* ZnSb₃O₈ (P4̄2₁m, No. 113): r²SCAN energy of formation -1.49 eV per atom
* BaSn₇S₈ (Cm, No. 8), temperature: 300: Boltzmann equation in PET-MAD, on a structure that the potential relaxed and DFT didn't share of the lattice thermal conductivity that is tunnelling between modes at 300 K by the Boltzmann equation in a learned potential 23.22 %, share of the heat-carrying phonons' scattering that is by four-phonon collisions at 300 K by the Boltzmann equation in a learned potential 11.0 %, free path beyond which half of the heat is carried at 300 K by the Boltzmann equation in a learned potential 14.8 nm, lattice thermal conductivity along a at 300 K by the Boltzmann equation in a learned potential 1.00 W/(m K), lattice thermal conductivity along b at 300 K by the Boltzmann equation in a learned potential 1.29 W/(m K), lattice thermal conductivity along c at 300 K by the Boltzmann equation in a learned potential 0.46 W/(m K)
* SrLu3AlSiO9 (P21/c): r²SCAN net moment 0.00 μB per atom
* (112̄3) La₄Ti₃O₁₂ surface (R3̄, No. 148): r²SCAN surface energy 1.19 J/m²
* Ba₉Cd₄Sb₈Te (Pmc2₁, No. 26): HSE computed least direct gap 0.54 eV
* CuAuAs₂Te₂ (P2₁/c, No. 14): r²SCAN+rVV10 lattice thermal conductivity along a at 300 K by the Boltzmann equation in r2SCAN 1.93 W/(m K), lattice thermal conductivity along b at 300 K by the Boltzmann equation in r2SCAN 0.96 W/(m K), lattice thermal conductivity along c at 300 K by the Boltzmann equation in r2SCAN 1.91 W/(m K), free path beyond which half of the heat is carried at 300 K by the Boltzmann equation in r2SCAN 47.0 nm, mean lattice thermal conductivity with one isotope of each element at 300 K by the Boltzmann equation in r2SCAN 1.64 W/(m K), share of the heat-carrying phonons' scattering that is by four-phonon collisions at 300 K by the Boltzmann equation in r2SCAN 12.6 %
* CsCl-type NiBe: r²SCAN density 6.49 g/cm³, energy above competing phases -80 meV/atom, cohesive energy 4.68 eV/atom, states at Fermi level 0.53 per eV per atom [experimental value: density = 6.252 g/cm³ (X-ray density)]
* C40 TaSi₂ (P6₂22, No. 180): r²SCAN+rVV10 bulk modulus 199 GPa [experimental value: bulk modulus = 192.5 GPa (295 K, resonant ultrasound spectroscopy)]
* HfTiNb2O6N2 (P-1): r²SCAN with the gap of HSE06, with independent particles film's extinction coefficient k at 532 nm 0.00, film's refractive index n at 532 nm 2.74
* Li₂C₆H₂O₄·2H₂O (C2/m, No. 12): r²SCAN (remark: without LO-TO splitting) top optical phonon 3530 cm⁻¹
* RuBeSi (I4mm), temperature: 300, grain: 20: Boltzmann equation in r²SCAN mean width of the phonons, as a share of their frequency, at 300 K by the Boltzmann equation in r2SCAN 0.70 %, share of the lattice thermal conductivity that is tunnelling between modes at 300 K by the Boltzmann equation in r2SCAN 0.00 %
* ZrPd₂Be₃ (P6/mmm, No. 191), spin-orbit: if heavy: phonons alone in r²SCAN, at 300 K phonon-limited resistivity at 300 K in r2SCAN, with any correction for spin-orbit coupling 39.85 μΩ cm, mean free path of electrons at 300 K in r2SCAN, with any correction for spin-orbit coupling 3.5 nm